First-principles data

SevenNet-l3i5 (machine-learned potential) run on Mn₂CoPd in P4/mmm, No. 123, uniaxial [001] strain of +2% finished: volume per atom = 13.5 A^3/atom
DFT (PBEsol) run on Li₁₂Bi₄SO₁₁ in Amm2, No. 38 finished: electronic DOS in a window of about ±0.4 eV centered on the Fermi energy = 0.208 states/eV per atom
PET-MAD-S 1.6 (machine-learned potential) run on NbTi2Si2Ge in P2/m, +4.5% biaxial strain in the (001) plane finished: volume per atom = 16.2 A^3/atom
PET-OMAD-S (machine-learned potential) run on delta2-MoN (remark: without LO-TO splitting) finished: highest phonon wavenumber at q = 0 (without LO–TO splitting) = 632 cm^-1
DFT (PBE) run on BaTi2HfO6 in P4/mmm finished: crystallographic density D_x = 6.978 g cm⁻³, average nearest-neighbor distance ⟨d_NN⟩ = 2.086 Å, cell length a = 3.951 Å, c-axis lattice parameter = 7.737 Å, average of the 6 shortest interatomic distances from the Ti site = 1.969 Å
DFT (PBEsol) run on CdZn4S4Se in R3m, +1.5% biaxial strain in the (0001) plane finished: average electron effective mass = 0.14 mₑ
DFT (PBEsol) run on ilmenite CdTiO₃ finished: computed direct gap E_g,dir = 3.085 eV; vs lab value: CdTiO3 (R-3): band gap 4.03 eV (film, 174.85 nm, UV-Vis transmission)
AM05 run on BeCo₂O₃ in Imm2, No. 44, -1% equibiaxial strain in (001) finished: largest atomic spin magnetic moment = 2.137 μB
DFT (PBE) run on IrRh in Pmmm, No. 47 finished: electronic DOS in a window of about ±0.2 eV centered on the Fermi energy = 1.167 states/eV per atom
DFT (r2SCAN) run on WC-type NbN, -0.5% equibiaxial strain in (0001) finished: volume per atom = 10.8 A^3/atom; vs lab value: unstrained NbN (P-6m2): volume 10.44 Å³/atom (diffraction)
DFT (PBEsol) run on zinc-blende AlP in F-43m, at 1.5 GPa finished: cell length a = 5.437 Å, crystallographic density D_x = 2.395 g cm⁻³, average nearest-neighbor distance ⟨d_NN⟩ = 2.354 Å, shortest bond length from Al to its first coordination sphere = 2.354 Å, longest Al–neighbour distance in the first coordination sphere = 2.354 Å, ΔV/V_0 = -1.656 %; vs lab value: AlP (cubic, F-43m) at ambient pressure: a = 5.451 Å, density 2.4 g/cm³ (300 K)
DFT (LDA) run on Sn₃Si₄C₃Ge₄ in R3m, No. 160 finished: electronic DOS in a window of about ±0.4 eV centered on the Fermi energy = 0.280 states/eV per atom